Q: What does r2SCAN+rVV10 give for L12-ordered PdFe3?
A: The N(E) within ~0.2 eV of EF is 0.949 states/eV per atom, the mean magnitude of the group velocity on the Fermi surface is 3.235 10⁵ m/s, the spin polarisation in the vicinity of the Fermi level is -73.71 % and the highest spin magnetic moment among all atomic sites is 3.075 Bohr magnetons.

Q: What does PBE give for rhombohedral RuCoSi4 [R-3m, rhombohedral] (P = 10 GPa)?
A: The V/N is 13 Å³ per atom.

Q: What does MACE-MPA-0 (machine-learned potential) give for monoclinic GaAl2Sb3 [Cm, monoclinic] (Cm-type ordering)?
A: The V/N is 30 Å³ per atom.

Q: What does PBEsol give for Ga2PAs [P3m1] (-3% biaxial strain in the (10-10) plane, other dimensions held)?
A: The mean NN distance is 2.329 Å, the minimum first-shell distance around Ga is 2.308 Å and the longest Ga bond length in the first coordination shell is 2.393 Å.

Task: estimate the PBE result for 4H-SiC [P63mc] (+4.5% biaxial strain in the (0001) plane, other dimensions held) (remark: without LO-TO splitting).
Answer: ω_max(Γ) 848 1/cm
In the lab, unstrained SiC (3-layer polytype, F-43m) shows a highest zone-centre phonon of 795 cm⁻¹ (Raman).

Task: estimate the PBEsol result for orthorhombic Pb3C2Ge [Cmc2_1, orthorhombic].
Answer: V/N 22 Å³ per atom

Q: What does PBE give for orthorhombic GeSi3O8 [Immm, orthorhombic] ([010], [001] shear strain component = +4.5%)?
A: The mh* (harmonic average over directions) is 1.408 m0, the energy relative to the unstrained structure is 4.947 meV/atom and the shearing stress is 4.166 GPa.

Task: estimate the PBE result for tetragonal Sc2CdS4 [I-42d, tetragonal].
Answer: me* 0.76 m0

Task: estimate the PET-OMAD-S (machine-learned potential) result for a sheet of MgCdCl4 (-0.75% biaxial strain in its plane).
Answer: energy relative to the unstrained structure 0.610 meV/atom and average in-plane stress σ2D (+ tensile, − compressive) -0.332 N/m

Task: estimate the GW (G0W0 from LDA) result for B4 MgO ([1-100], [11-20] shear strain component = +3.38%).
Answer: theoretical band gap 6.0 eV
Experimentally, unstrained MgO (Fm-3m) has a band gap of 7.8 eV (direct).

Q: What does MACE-MPA-0 (machine-learned potential) give for CdSiBi2 [P3m1]?
A: The B0 is 30 GPa.

Task: estimate the PBE result for an atomically thin sheet of Pt4S5Te2Se (remark: doubtful).
Answer: ionization energy 5.1 eV

Q: What does PBEsol give for In3NP2 [P3m1]?
A: The B0 is 77 GPa.

Task: estimate the MACE-MPA-0 (machine-learned potential) result for Sr2RuNbO6 [I4/m] (-0.8% biaxial strain in the (001) plane).
Answer: V/N 13 Å³ per atom

Q: What does LAK give for orthorhombic TaNbMo2 [Pmmm, orthorhombic]?
A: The N(E) within ~0.2 eV of EF is 0.731 states/eV per atom and the mean magnitude of the group velocity on the Fermi surface is 6.234 10⁵ m/s.

Task: estimate the PET-OMAD-S (machine-learned potential) result for orthorhombic Mo3ZrN2 [Amm2, orthorhombic] (P = 15 GPa).
Answer: V/N 12 Å³ per atom

Q: What does SevenNet-l3i5 (machine-learned potential) give for monoclinic Ta3Nb4VN8 [Cm, monoclinic]?
A: The modulus of rigidity (Hill average) is 163.4 GPa, the VRH-averaged elastic modulus E is 415.9 GPa, the polycrystalline Poisson's ratio ν (Hill average) is 0.273, the speed of sound (longitudinal, polycrystalline) is 7.117 km s⁻¹, the isotropic aggregate VS is 3.980 km s⁻¹ and the Debye temperature from elastic constants is 596.0 K.

Q: What does Tersoff (force field) give for rhombohedral GeSi3 [R3m, rhombohedral] (under biaxial strain of +2.4% in the (0001) plane, other dimensions fixed)?
A: The energy relative to the unstrained structure is 16.21 meV/atom and the half-trace of the in-plane stress tensor (compression negative) is 4.983 GPa.

Q: What does r2SCAN give for tetragonal BaAl2HfO6 [P4/mmm, tetragonal] (P = 7.5 GPa) (remark: doubtful)?
A: The mh* (harmonic average over directions) is 2.079 m0.

Q: What does rev-vdW-DF2 give for tetragonal TaRu (Cmmm symmetry prior to relaxation) (remark: doubtful: it includes the strain energy of another functional's geometry)?
A: The E − E(P4/mmm) is 1.00 meV/atom.

Task: estimate the PBE result for orthorhombic HfZr3O8 [Amm2, orthorhombic] (+2.25% uniaxial strain parallel to [010]).
Answer: longest Hf bond length in the first coordination shell 2.093 Å and avg. transverse strain εT -0.722 %

Q: What does r2SCAN+rVV10 give for monoclinic SnGeSeTe [Pm, monoclinic]?
A: The V/N is 28 Å³ per atom.

Q: What does MACE-MPA-0 (machine-learned potential) give for trigonal In2GaP3 [P3m1, trigonal]?
A: The V/N is 25 Å³ per atom.

Q: What does PBEsol give for orthorhombic AgMgHBr2 [Pmmm, orthorhombic]?
A: The mh* (harmonic average over directions) is 0.891 m0.